{"compound": "monoclinic Sr2Sc2O5", "space_group": "C2/m", "method": "r2SCAN", "formation enthalpy [eV atom⁻¹]": -3.4}
{"compound": "hexagonal MnIr3", "space_group": "P6_3/mmc", "method": "r2SCAN", "formation enthalpy [eV atom⁻¹]": -0.2}
{"compound": "MgPd2Sn2", "space_group": "Pmmn", "method": "r2SCAN", "formation enthalpy [eV atom⁻¹]": -0.6}
{"compound": "rhombohedral Ca4IrO6", "space_group": "R-3c", "method": "r2SCAN", "formation enthalpy [eV atom⁻¹]": -2.6}
{"compound": "rhombohedral Ca5Al9", "space_group": "R-3m", "method": "r2SCAN+rVV10", "formation enthalpy [eV atom⁻¹]": -0.3}
{"compound": "C15b GdMgNi4", "method": "r2SCAN", "formation enthalpy [eV atom⁻¹]": -0.3}
{"compound": "orthorhombic Ca2NbO4", "space_group": "Pbam", "method": "r2SCANh", "formation enthalpy [eV atom⁻¹]": -3.1}
{"compound": "hexagonal Fe3Co", "space_group": "P-6m2", "method": "r2SCAN", "formation enthalpy [eV atom⁻¹]": 0.2}
{"compound": "MgGeO3 ilmenite", "method": "r2SCAN", "formation enthalpy [eV atom⁻¹]": -2.3, "measured": "MgGeO3 (phase not stated): formation enthalpy -1208.3 kJ/mol (298 K)"}
{"compound": "TaVC", "space_group": "P3m1", "method": "r2SCAN", "formation enthalpy [eV atom⁻¹]": -0.6}
{"compound": "orthorhombic Y2Co3Al9", "space_group": "Cmcm", "method": "r2SCAN", "formation enthalpy [eV atom⁻¹]": -0.5}
{"compound": "CuAs2O6", "space_group": "C2/m", "method": "r2SCAN+U+rVV10", "formation enthalpy [eV atom⁻¹]": -1.3}
{"compound": "cubic InBi", "space_group": "Fm-3m", "method": "r2SCAN+rVV10", "formation enthalpy [eV atom⁻¹]": 0.0}
{"compound": "AuSe", "space_group": "C2/m", "method": "r2SCAN", "formation enthalpy [eV atom⁻¹]": -0.1, "measured": "formation enthalpy -7.95 kJ/mol, or -0.0412 eV/atom (powder, 298.15 K, Knudsen effusion vapour pressure)"}
{"compound": "rock-salt TiO", "method": "r2SCAN", "formation enthalpy [eV atom⁻¹]": -2.5, "measured": "formation enthalpy -519.7 kJ/mol (cubic, 298 K)"}
{"compound": "LaRhGe2", "space_group": "Cmcm", "method": "r2SCAN+rVV10", "formation enthalpy [eV atom⁻¹]": -0.9}
{"compound": "pyrite-type MgSe2", "method": "r2SCAN+rVV10", "formation enthalpy [eV atom⁻¹]": -1.0}
{"compound": "CaPdBi", "space_group": "Pnma", "method": "r2SCAN", "formation enthalpy [eV atom⁻¹]": -0.8}
{"compound": "tetragonal YPd4Al8", "space_group": "I4/mmm", "method": "BEEF-vdW", "formation enthalpy [eV atom⁻¹]": -0.7}
{"compound": "monoclinic Cu2CdGeTeSe3", "space_group": "Cm", "method": "r2SCAN+rVV10", "formation enthalpy [eV atom⁻¹]": -0.3}
{"compound": "Cd2WMoO8", "space_group": "I-4", "method": "r2SCAN", "formation enthalpy [eV atom⁻¹]": -2.0}
{"compound": "orthorhombic Ti2VO4", "space_group": "Fdd2", "method": "HSE06", "formation enthalpy [eV atom⁻¹]": -2.8}
{"compound": "orthorhombic Ti5Si4", "space_group": "Pnma", "method": "r2SCAN", "formation enthalpy [eV atom⁻¹]": -0.8, "measured": "Ti5Si4 (P41212): formation enthalpy -707 kJ/mol (direct reaction calorimetry)"}
{"compound": "cubic ordered In0.75Al0.25Bi", "space_group": "P-43m", "method": "r2SCAN+rVV10", "formation enthalpy [eV atom⁻¹]": 0.1}
{"compound": "hexagonal Fe3InSn2", "space_group": "P6/mmm", "method": "r2SCAN+rVV10", "formation enthalpy [eV atom⁻¹]": 0.0}
{"compound": "monoclinic KCaBO3", "space_group": "C2/c", "method": "r2SCAN", "formation enthalpy [eV atom⁻¹]": -2.8}
{"compound": "monoclinic K2Pb2Se3", "space_group": "C2/c", "method": "r2SCAN+rVV10", "formation enthalpy [eV atom⁻¹]": -0.9}
{"compound": "monoclinic Ni2Te3O8", "space_group": "C2/c", "method": "r2SCAN+U", "formation enthalpy [eV atom⁻¹]": -1.2}
{"compound": "monoclinic Rb2GeTe4", "space_group": "P2_1/c", "method": "HSEsol", "formation enthalpy [eV atom⁻¹]": -0.6}
{"compound": "LiLaNi", "space_group": "Pnma", "method": "r2SCAN", "formation enthalpy [eV atom⁻¹]": -0.1}
{"compound": "ScIrO4", "space_group": "P2/c", "method": "r2SCAN", "formation enthalpy [eV atom⁻¹]": -2.0}
{"compound": "orthorhombic Ba3FeO5", "space_group": "Pnma", "method": "r2SCAN+U", "formation enthalpy [eV atom⁻¹]": -2.5}